Task: estimate the PBEsol result for tetragonal Al2 Cu1 Ni1 [P4/mmm, no. 123] (remark: without LO-TO splitting).
Answer: highest zone-center phonon 356 cm-1

Q: What does PBEsol give for cubic Ca1 O4 Zn3 [P-43m, no. 215] (remark: without LO-TO splitting)?
A: The highest zone-center phonon is 512 cm-1.

Q: What does PBEsol give for rock salt CaS (under an applied pressure of 4 GPa) (remark: without LO-TO splitting)?
A: The highest zone-center phonon is 260 cm-1.
Measurements on CaS (Fm-3m) at ambient pressure find a highest zone-centre phonon of 229 cm⁻¹ (single crystal, infrared reflection).

Q: What does LDA give for cubic Li2 Pd1 Sb1 [F-43m, no. 216] (remark: without LO-TO splitting)?
A: The highest zone-center phonon is 374 cm-1.

Task: estimate the PBE result for HfZrCO [P4/mmm] (remark: without LO-TO splitting).
Answer: highest zone-center phonon 537 cm-1

Q: What does MEAM (force field) give for MoSi2-type Ti2Pd [I4/mmm, no. 139] (+1.5% (001) biaxial strain) (remark: doubtful: it relaxed to a cell whose proportions differ from the given one's by over 8%; without LO-TO splitting)?
A: The highest zone-center phonon is 267 cm-1.

Task: estimate the PBE+D3 result for InAl2P2As [I-4m2] (remark: without LO-TO splitting).
Answer: highest zone-center phonon 421 cm-1

Q: What does PET-MAD-S 1.6 (machine-learned potential) give for orthorhombic Ge2 Hf1 Si2 Ti1 [F222, no. 22] (remark: without LO-TO splitting)?
A: The highest zone-center phonon is 357 cm-1.

Q: What does LDA give for cubic O1 V1 [Pm-3m, no. 221] (with the lattice vectors of NbO) (remark: without LO-TO splitting)?
A: The highest zone-center phonon is 386 cm-1.

Q: What does PBEsol give for L21 VFe2Al (remark: without LO-TO splitting)?
A: The highest zone-center phonon is 390 cm-1.

Task: estimate the PET-OMAD-S (machine-learned potential) result for NbTiMo2 [Fm-3m] (remark: without LO-TO splitting).
Answer: highest zone-center phonon 273 cm-1

Task: estimate the PBEsol result for TaVC2 [P-6m2] (remark: without LO-TO splitting).
Answer: highest zone-center phonon 797 cm-1

Task: estimate the r2SCAN result for trigonal Mo1 N1 Ti1 [P3m1, no. 156] (remark: without LO-TO splitting).
Answer: highest zone-center phonon 584 cm-1

Q: What does PET-OMAD-S (machine-learned potential) give for beta-Mg2Si (remark: without LO-TO splitting)?
A: The highest zone-center phonon is 279 cm-1.
As measured, Mg2Si (Fm-3m) has a highest zone-centre phonon of 266.9 cm⁻¹ (300 K, infrared-active TO mode).

Q: What does PBEsol give for merenskyite (PdTe2) (remark: without LO-TO splitting)?
A: The highest zone-center phonon is 185 cm-1.

Q: What does PET-OMAD-S (machine-learned potential) give for rhombohedral Se2 Tl1 Y1 [R-3m, no. 166] (remark: without LO-TO splitting)?
A: The highest zone-center phonon is 198 cm-1.